Calculated properties

Calculations on B1 LuN with vdW-DF2 yield a volume of 14 Å³/atom. When LuN (Fm-3m) is measured, the volume is 13.53 Å³/atom (diffraction).
Calculations on C40 CrSi2 (P6222) with GGA-PBE yield a volume of 12 Å³/atom. As measured, it has a volume of 12.02 Å³/atom (diffraction).
Calculations on rock-salt ThN (Fm-3m) with PBE0 yield a volume of 17 Å³/atom. Experimentally, it has a volume of 17.07 Å³/atom (diffraction).
With SCAN, we obtain for cubic barium silver germanide (Ba4Ag3Ge20) (Pm-3n, no. 223) a volume of 24 Å³/atom. Measurements on it find a volume of 23.59 Å³/atom (diffraction).
Calculations on monoclinic AuTeI (P2_1/c, no. 14) with r²SCAN yield a volume of 35 Å³/atom. In experiments on it, the volume is 32.36 Å³/atom (diffraction).
Calculations on monoclinic La2O2(SO4) (C2/c, no. 15) with vdW-DF3-opt2 yield a volume of 14 Å³/atom.
With AM05, we obtain for hexagonal HoMnO3 (P6_3cm, no. 185) a volume of 12 Å³/atom. Measurements on HoMnO3 (P63cm) find a volume of 12.43 Å³/atom (diffraction).
Calculations on orthorhombic erbium bismuth tungsten oxide (ErBiW2O9) (Pnma, no. 62) with BLYP yield a volume of 15 Å³/atom. When it is measured, the volume is 13.79 Å³/atom (293 K, diffraction).
With revTPSS, we obtain for PtS (P42/mmc) a volume of 19 Å³/atom. In the lab, it shows a volume of 18.36 Å³/atom (diffraction).
With LAK, we obtain for LuFe2O4 (R-3m) a volume of 12 Å³/atom. Measurements on it find a volume of 12.34 Å³/atom (diffraction).
Calculations on spinel Sn3N4 (Fd-3m) with AM05 yield a volume of 13 Å³/atom.
With GGA-PBEsol, we obtain for orthorhombic thallium copper tin sulfide (Tl2Cu2SnS4) (Ibam, no. 72) a volume of 22 Å³/atom. When it is measured, the volume is 22.58 Å³/atom (175 K, diffraction).
With BEEF-vdW, we obtain for tetragonal lanthanum palladium arsenide (LaPd2As2) (I4/mmm, no. 139) a volume of 20 Å³/atom.
Calculations on C15 HoIr2 with r2SCAN+D3 yield a volume of 17 Å³/atom. Experiment gives it a volume of 17.60 Å³/atom (diffraction).
Calculations on rock salt SnTe (Fm-3m, no. 225) with AM05 yield a volume of 31 Å³/atom. In the lab, SnTe (Fm-3m) shows a volume of 31.45 Å³/atom (diffraction).
Calculations on Tm2CdS4 thiospinel with revTPSS yield a volume of 25 Å³/atom.
With GGA-PBE, we obtain for alpha-Na2B4O7 a volume of 12 Å³/atom. Experimentally, Na2B4O7 (P-1) has a volume of 11.34 Å³/atom (298 K, diffraction).
With r2SCAN0, we obtain for altaite (PbTe) a volume of 34 Å³/atom. When it is measured, the volume is 33.90 Å³/atom (diffraction).
With r2SCAN+rVV10, we obtain for hexagonal Be3Al2Si6O18 (P6/mcc, no. 192) a volume of 12 Å³/atom. Measurements on it find a volume of 11.64 Å³/atom (diffraction).
Calculations on K3B6O10Br (R3m) with revPBE yield a volume of 14 Å³/atom. In experiments on it, the volume is 13.08 Å³/atom (293 K, diffraction).
Calculations on chalcopyrite AgFeSe2 with HSE yield a volume of 25 Å³/atom.
Calculations on B2 CsCl with DFT-LDA yield a volume of 31 Å³/atom. In the lab, it shows a volume of 34.84 Å³/atom (diffraction).
With BLYP, we obtain for tetragonal CsAuI3 perovskite (I4/mmm, no. 139) a volume of 52 Å³/atom. As measured, it has a volume of 41.49 Å³/atom (297 K, diffraction).
Calculations on corundum-type Mg4Ta2O9 with SCAN yield a volume of 11 Å³/atom. As measured, it has a volume of 10.82 Å³/atom (diffraction).
Calculations on trigonal BiTeI (P3m1, no. 156) with PBE0 yield a volume of 41 Å³/atom.
Calculations on antifluorite Li2Se with revPBE+D3 yield a volume of 16 Å³/atom. When Li2Se (Fm-3m) is measured, the volume is 18.05 Å³/atom (diffraction).
Calculations on kyawthuite (BiSbO4) (C2/c, no. 15) with HSEsol yield a volume of 13 Å³/atom. Experiment gives BiSbO4 (C2/c) a volume of 12.86 Å³/atom (293 K, diffraction).
Calculations on HgIn2Te4 (I-42m) with vdW-DF-cx yield a volume of 34 Å³/atom. As measured, HgIn2Te4 (I-4) has a volume of 33.81 Å³/atom (diffraction).
With rev-vdW-DF2, we obtain for orthorhombic NaBF4 a volume of 12 Å³/atom. Experimentally, it has a volume of 12.11 Å³/atom (diffraction).
Calculations on beta-PbO2 (P4_2/mnm, no. 136) with HSE yield a volume of 14 Å³/atom. Experiment gives it a volume of 13.88 Å³/atom (diffraction).
Calculations on cubic intermetallic PdIn (Pm-3m, no. 221) with revPBE yield a volume of 18 Å³/atom.
With GGA-PBEsol, we obtain for rutile TiO2 a volume of 10 Å³/atom. Measurements on TiO2 (P42/mnm) find a volume of 10.38 Å³/atom (diffraction).